PBEsol run on orthorhombic SnGeO4 (Cmmm, #65) finished: mean atomic volume = 10.8 A^3/atom
PBE+D3(BJ) run on monoclinic Zr2Hf3S10 (C2/m, #12) finished: mean atomic volume = 21.6 A^3/atom
PBEsol run on α-cesium chloride finished: mean atomic volume = 33.7 A^3/atom; vs experimental value: volume 35.04 Å³/atom (diffraction)
PBE+D3(BJ) run on rhombohedral indium(III) sulfide (R-3m, #166) finished: mean atomic volume = 22.1 A^3/atom; vs experimental value: In2S3 (R-3c): volume 21.83 Å³/atom (diffraction)
PBEsol run on monoclinic Zn3CdO4 (Pm, #6) finished: mean atomic volume = 12.9 A^3/atom
PBEsol run on hexagonal AgTi3 (P6_3/mmc, #194) finished: mean atomic volume = 16.5 A^3/atom; vs experimental value: AgTi3 (P4/mmm): volume 17.31 Å³/atom (diffraction)
RPBE run on smithsonite (zinc carbonate) finished: mean atomic volume = 10.2 A^3/atom; vs experimental value: volume 9.39 Å³/atom (diffraction)
MACE-MPA-0 (machine-learned potential) run on tetragonal KNaHCl (I-4m2, #119) finished: mean atomic volume = 24.0 A^3/atom
PBEsol run on trigonal BeGeAs2 (P3m1, #156) finished: mean atomic volume = 19.7 A^3/atom
PET-OMat-S (machine-learned potential) run on Pd3Li (Pm-3m) finished: mean atomic volume = 14.6 A^3/atom
PBEsol run on wolframite-type scandium niobate (P2/c, #13) finished: mean atomic volume = 11.5 A^3/atom
PET-OMAD-S (machine-learned potential) run on monoclinic Sn3Ge3N8 (Pm, #6) finished: mean atomic volume = 14.4 A^3/atom
PBEsol run on Ca4Cl5F3 (P-43m) finished: mean atomic volume = 20.5 A^3/atom
SevenNet-0+D3(BJ) (machine-learned potential) run on tetragonal Sn2SiGeO8 (I-4, #82) finished: mean atomic volume = 10.3 A^3/atom
PBE run on tetragonal ZnMgO2 (P4/mmm, #123) finished: mean atomic volume = 9.9 A^3/atom
SevenNet-l3i5 (machine-learned potential) run on cubic PrSr2SbO6 (Fm-3m, #225) finished: mean atomic volume = 15.9 A^3/atom